First-principles data

According to HSE, tetragonal AgI (space group P4/nmm) has a calculated smallest direct band-gap energy Eg,dir of 2.38 eV. As measured, AgI (P63mc) has a band gap of 2.8 eV.
According to HSE06+D3, Al₄GeP₄S (space group P3m1, no. 156) has a calculated smallest direct band-gap energy Eg,dir of 1.16 eV, a density of 2.75 g cm⁻³ and a decomposition energy (negative if stable) of 86 meV/atom.
According to HSE, Tl2PtI6 (space group P21/c) has a calculated smallest direct band-gap energy Eg,dir of 1.42 eV.
According to HSE, silver tungstate (Ag₂WO₄) (space group Pnnm, no. 58) has a calculated smallest direct band-gap energy Eg,dir of 3.33 eV, a calculated E_gap with SO coupling of 3.31 eV, a density of 7.68 g cm⁻³ and a decomposition energy (negative if stable) of -3 meV/atom. Experimentally, Ag2WO4 (Fd-3m) has a band gap of 3.21 eV (powder, diffuse reflectance). Experimentally, Ag2WO4 (high-temperature, Pnn2) has a density of 7.88 g/cm³.